Computed values

formula  symmetry  system  theory  remark  result  measured
tetragonal lead titanate  P4mm  -  GW (G0W0@PBE)  -  calculated smallest direct gap 4.433 eV  -
AlGa3In2As6  P3m1  under biaxial strain of +1% in the (0001) plane  WC  -  calculated band gap 0.00 eV  -
CuPt-ordered AlGaAs2  R3m  under biaxial strain of +2.4% in the (0001) plane  DFT-PBE  -  strain normal to the (0001) plane -1.030 %  -
Sn2Ge2Se5S3  -  2D sheet, under an in-plane biaxial strain of +1.2%  HSE06@PBE  -  calculated band gap 1.06 eV  -
TaTiSn2O6  P4/mmm  -  MACE-MPA-0 (machine-learned potential)  -  volume 13.2 Å³ per atom  -
NaCl-type cesium bromide  -  -  DFT-PBE  -  mean electronic relative permittivity 2.501; long-wavelength refractive index (mean over directions) 1.581; birefringence (extraordinary less ordinary index) 0.000  CsBr (Pm-3m): electronic permittivity 2.87, refractive index 1.6984 (at 589.3 nm)
TiMoTe4  P4/mmm  under biaxial strain of -1.5% in the (001) plane  vdW-DF-cx  -  magnetic moment 0.32 μB per atom  -
CoPdCu  P3m1  -  MACE-MPA-0 (machine-learned potential)  -  volume 13.1 Å³ per atom  -
AlCuCoPt  P4mm  -  PET-OMat-S (machine-learned potential)  -  volume 12.9 Å³ per atom  -
β-tin silicon  -  -  AM05  -  longitudinal speed of sound in a polycrystal 7.724 km/s; transverse speed of sound in a polycrystal 4.102 km/s; elastic Debye temperature 553.9 K  Si (Fd-3m): longitudinal speed of sound 8430 m/s, transverse speed of sound 5.5 km/s; Si (cubic, Fd-3m): Debye temperature 645 K (single crystal)
CdSe  Fm-3m  -  DFT-PBE  -  mean Fermi velocity 4.329 10⁵ m/s  -
sodium iodide (NaI)  Fm-3m  uniaxial strain ∥ [111]: -4.5%  DFT-PBE  -  electron effective mass 0.27 electron masses  -
SnHfSr2O6  P4/mmm  pressure: 4.5 GPa  HSE06@PBE  -  calculated band gap 4.38 eV  -
Sb4S3Te3  C2/m  under biaxial strain of -1% in the (001) plane  PBE+D3(BJ)  -  lattice constant a 19.93 Å; lattice constant b 4.032 Å; lattice constant c 6.957 Å; density 5.753 g/cm³; mean distance to the nearest neighbour 2.769 Å; shortest distance from Sb to its first shell of neighbours 2.607 Å  -
Ga3In4P5As2  R3m  -  GFN1-xTB (tight binding)  -  volume 24.6 Å³ per atom  -
TiSiC2  P6_3mc  +2.25% shear, axes [1-100] and [0001]  GLLB-SC  -  calculated band gap 1.99 eV  -
Cu2CN2  I4/mmm  -  WC  -  formation energy 0.40 eV per atom  -
LaPd2P2  I4/mmm  -  DFT-PBEsol  -  volume 17.1 Å³ per atom  -
Al4Mn  Im-3m  same cell size and shape as MnGa4  DFT-PBEsol  -  mean distance to the nearest neighbour 2.387 Å; mean distance from the Al site to its 2 nearest neighbours 2.387 Å  -
MgI2O6  P2_1  -  DFT (LDA)  -  calculated smallest direct gap 3.230 eV  -
platinum dioxide (PtO2)  -  2D sheet  HSE06@PBE  -  calculated smallest direct gap 3.819 eV  -
GaP  P63/mmc  -  TPSS  -  volume 17.1 Å³ per atom  GaP (F-43m): volume 20.24 Å³/atom (diffraction)
Ga3P2As  P3m1  -  DFT-PBEsol  doubtful  mean electronic relative permittivity 11.65; long-wavelength refractive index (mean over directions) 3.413  -
Ta2NaKO6  P4/mmm  under biaxial strain of +2.4% in the (110) plane  PW91  -  calculated band gap 2.08 eV  -
Sn2NiCo3  Amm2  -  PET-OMat-S (machine-learned potential)  -  formation energy 0.09 eV per atom  -
Sn2HfRuO6  C2/m  -  SevenNet-l3i5 (machine-learned potential)  -  shear modulus (Hill average) 49.06 GPa; Young's modulus (Hill average) 133.4 GPa; Poisson's ratio (Hill average) 0.359; longitudinal speed of sound in a polycrystal 5.354 km/s; transverse speed of sound in a polycrystal 2.509 km/s; elastic Debye temperature 357.1 K  -
B4 zinc oxide  -  pressure: 4 GPa  HSE06@PBE  -  calculated band gap 2.63 eV  ZnO (P63mc) at ambient pressure: band gap 3.2 eV (bulk)
ditungsten carbide (W2C)  P-3m1  same cell size and shape as Ta2C  DFT-PBEsol  -  mean distance to the nearest neighbour 2.164 Å; mean distance from the W site to its 3 nearest neighbours 2.164 Å  -
GaInN2  R-3m  pressure: 16 GPa  HSE06@PBE  -  calculated smallest direct gap 2.157 eV  In0.5Ga0.5N (alloy, wurtzite, P63mc): band gap 1.75 eV (film, 295 K, optical absorption)
LiNaClBr  R3m  -  DFT-PBE  without LO-TO splitting  highest zone-center phonon 289 cm⁻¹  -
Mg2GeSiO6  R3  -  DFT (LDA)  doubtful: it includes the strain energy of another functional's geometry  formation energy -2.78 eV per atom  -
cesium (Cs)  Im-3m  -  DFT-PBEsol  -  volume 108.5 Å³ per atom  volume 110.45 Å³/atom (5 K, diffraction)